First-principles data

Q: What does DFT-PBE give for the (11-20) face of ZnCdMgO3 (space group P3m1) (9.4 Å film)?
A: The theoretical smallest direct gap is 0.869 eV.

Task: estimate the PET-OMat-S (machine-learned potential) result for CaY2Te3Se (space group Pm).
Answer: energy of formation -1.60 eV/atom

Task: estimate the DFT-PBEsol result for the (0 1 0) face of GaBAl2As2Sb2 (space group Cm) (10.0 Å film).
Answer: electron affinity 4.43 eV

Q: What does SevenNet-l3i5 (machine-learned potential) give for FeCo (space group Cmmm)?
A: The volume is 11.4 Å³/atom.
In experiments on FeCo (Pm-3m), the volume is 11.66 Å³/atom (diffraction).

Task: estimate the DFT (LDA) result for the (100) surface of Cu2NI (space group I-4m2) (5.3 Å film).
Answer: mean distance to the nearest neighbour 1.963 Å, distance between the film's outermost nuclei 5.648 Å and shortest distance between two atoms 1.775 Å

Q: What does PBEsol+D3 give for the (010) surface of Ga2AlAs2Sb (space group Cm) (4.2 Å film)?
A: The electron affinity is 3.59 eV.

Q: What does RPBE give for a neutral Si vacancy (site 5 of 6) in Ge4Si3 (space group Cm) (42-atom cell)?
A: The theoretical gap between filled and empty levels is 0.000 eV.

Q: What does PBE+D3(BJ) give for NaSbSeTe (space group Pmn21) (remark: doubtful: the gap is so narrow that the bands may be inverted)?
A: The hole mass (harmonic mean over directions) is 0.055 m_e.

Task: estimate the DFT-PBE result for the neutral N vacancy in Hf4C3N (space group R-3m) (32-atom cell).
Answer: density of states within about 0.4 eV of the Fermi level 0.182 states/eV per atom

Task: estimate the DFT-r2SCAN result for Pt6Ge2Si (space group P-6).
Answer: theoretical band gap 0.00 eV

Task: estimate the DFT-PBE result for the (11-20) surface of TaCu (space group R-3m) (9.7 Å film) (remark: doubtful).
Answer: density of states within about 0.2 eV of the Fermi level 0.752 states/eV per atom

Q: What does DFT-PBE give for N substituting for O (site 1 of 2) in LuIn2GaO6 (space group R3) (1 in 24)?
A: The lattice constant a is 5.475 Å, the lattice constant c is 14.61 Å, the mean distance from the doped site to its 4 nearest neighbours is 2.234 Å and the change in volume per atom is 0.454 %.